[WC] BaCdSn (P63/mmc): atomic volume = 32.0 Å3/atom
[PBEsol] Ag2IrNiCu2Al2 (P-4m2): atomic volume = 13.5 Å3/atom
[r²SCAN] tetragonal BaMnAs (P4/nmm) (remark: doubtful: it relaxed to a cell whose proportions differ from the given one's by over 8%): atomic volume = 30.6 Å3/atom
[PBEsol] alpha-titanium (P63/mmc), +1.5% isotropic strain within the (10-10) plane: atomic volume = 17.0 Å3/atom [measured: unstrained Ti (P63/mmc): volume 17.66 Å³/atom (diffraction)]
[Stillinger-Weber (force field)] Cd3HgS3Se (Amm2): atomic volume = 25.6 Å3/atom
[HISS] orthorhombic Sr2IrPtCN (F222): atomic volume = 19.1 Å3/atom
[PET-OMAD-S+D3(BJ) (machine-learned potential)] monoclinic Ba2Cu2Cd2S5 (C2/m), under uniaxial strain of -1% in the [001] direction: atomic volume = 21.0 Å3/atom
[WC] orthorhombic GeSiO4 (Cmmm), at 4 GPa: atomic volume = 8.6 Å3/atom